Computed values

In experiments on CsAgCl2 (Cmcm), the volume is 29.84 Å³/atom (diffraction). orthorhombic CsAgCl2 was studied in PET-MAD-S 1.6 (machine-learned potential), where its atomic volume equals 30.0 Å³/atom.
Within SevenNet-l3i5 (machine-learned potential), Ba2TiTaO6 (P4/mmm) (-1% biaxial strain in the (001) plane) is found to have an atomic volume of 13.6 Å³/atom.
Within SevenNet-l3i5+D3(BJ) (machine-learned potential), ScCdInO4 (R3m) (+0.8% biaxial strain in the (0001) plane) is found to have an atomic volume of 14.1 Å³/atom.
Within PET-OMat-S (machine-learned potential), LiMg14Sn (Amm2) is found to have an atomic volume of 22.5 Å³/atom.
Pb6S5Se (P-3m1) (+1.2% biaxial strain in the (0001) plane) was studied in PET-OMat-S (machine-learned potential), where its atomic volume equals 27.8 Å³/atom.
Within AM05, TiTaVSi6 (P2) (-3% biaxial strain in the (001) plane) is found to have an atomic volume of 12.8 Å³/atom.
Within DFT-PBE, ordered Ta0.5Nb0.5P (Imm2) is found to have an atomic volume of 15.9 Å³/atom.
Zr3Pb3C4Ge2 (P3m1) was studied in r2SCAN+rVV10, where its atomic volume equals 20.2 Å³/atom.
Within DFT-PBEsol, ordered InCl0.75Br0.25 (P4/mmm) (at 3 GPa) is found to have an atomic volume of 24.6 Å³/atom.
Within PET-MAD-S 1.6 (machine-learned potential), B5N3P2 (R3m) is found to have an atomic volume of 8.1 Å³/atom.
Within PET-OMAD-S+D3(BJ) (machine-learned potential), ordered MoS0.5Se1.5 (P3m1) (+3.6% uniaxial strain along [0001]) is found to have an atomic volume of 18.6 Å³/atom.
In the lab, unstrained MgGeO3 (C2/c) shows a volume of 10.88 Å³/atom (293 K, diffraction). Within MACE-MPA-0 (machine-learned potential), MgGeO3 (C2/m) (+1% biaxial strain in the (001) plane) is found to have an atomic volume of 11.5 Å³/atom.